Computed values

[DD-RSH-CAM] HfMo2O8 [P-3m1, No. 164], -2.4% biaxial strain parallel to (0001): calculated lowest direct bandgap = 6.597 eV
[DFT (PBEsol)] B3N2As [I-4m2, No. 119]: calculated lowest direct bandgap = 0.827 eV
[evGW0@PBEsol] SrLa2O2F4 [I4/mmm, No. 139]: calculated lowest direct bandgap = 5.658 eV
[hybrid DFT (HSE06)] Zr2Pt2GeSi [R3m, No. 160]: calculated lowest direct bandgap = 2.126 eV
[HISS] B1 ZnO, [111] axis strained by -1.5%, remaining dimensions unchanged: calculated lowest direct bandgap = 5.187 eV; vs experimental value: unstrained ZnO (P63mc): band gap = 3.2 eV (bulk)
[DFT (PBEsol)] Zn2SSe [P-4m2, No. 115], +2.4% biaxial strain parallel to (001), zero out-of-plane strain: calculated lowest direct bandgap = 1.399 eV
[hybrid DFT (HSE06)] In6SbAs5 [Cm, No. 8] (remark: doubtful): calculated lowest direct bandgap = 0.297 eV
[DD-RSH-CAM] Pb2O3 [P21/c], +1% uniaxial strain along [100]: calculated lowest direct bandgap = 2.593 eV
[r2SCANh] LaPbO2Br [I4mm]: calculated lowest direct bandgap = 4.278 eV
[MS2] InNbO4 [I-4m2, No. 119]: calculated lowest direct bandgap = 2.778 eV
[GW (G0W0@r2SCAN)] KMg4Sb3 [R-3m], +2% biaxial strain in the (0001) plane: calculated lowest direct bandgap = 1.591 eV
[hybrid DFT (HSE06)] CaMgO2 [Pmmn, No. 59]: calculated lowest direct bandgap = 5.941 eV
[mBEEF] SnGe3S4 [Pm], +2.4% biaxial strain in the (001) plane, other dimensions held: calculated lowest direct bandgap = 1.762 eV; vs experimental value: Ge0.75Sn0.25S (Pnma): smallest direct gap = 1.43 eV (nanostructure, diffuse reflectance)
[CAM-B3LYP+SOC] Pb2HgSe2Te [P-3m1, No. 164]: calculated lowest direct bandgap = 2.669 eV
[DD-PBE0] CaNaSCl [R3m, No. 160]: calculated lowest direct bandgap = 5.422 eV
[hybrid DFT (HSE06)] HgCN2 [P21/c, No. 14], uniaxially strained by +1.2% along [001]: calculated lowest direct bandgap = 3.448 eV
[LMBJ] SrAgRhH6 [F-43m, No. 216], with the lattice vectors of CaAgRhH6: calculated lowest direct bandgap = 3.804 eV
[HISS] In4GaN5 [C2/m], on the lattice of Sc4GaN5: calculated lowest direct bandgap = 2.945 eV; vs experimental value: Ga0.2In0.8N (alloy, P63mc): band gap = 0.98 eV (film, 10 K, photoluminescence)
[SOGGA] KNaZn2As2 [P-3m1, No. 164]: calculated lowest direct bandgap = 0.484 eV
[evGW0@r2SCAN] orthorhombic perovskite LaYO3: calculated lowest direct bandgap = 8.098 eV
[DFT (PBEsol)] Cd4SeTe3 [Pm, No. 6], -1% biaxial strain parallel to (001): calculated lowest direct bandgap = 0.415 eV
[hybrid DFT (HSE06)] MgZnAl4O8 [R3m, No. 160]: calculated lowest direct bandgap = 5.842 eV
[mBEEF] RbGaPH [P63mc, No. 186]: calculated lowest direct bandgap = 2.165 eV
[MS0] In3GaP3Sb [Pmm2, No. 25] (remark: doubtful: the gap is so narrow that the bands may be crossed or inverted): calculated lowest direct bandgap = 0.139 eV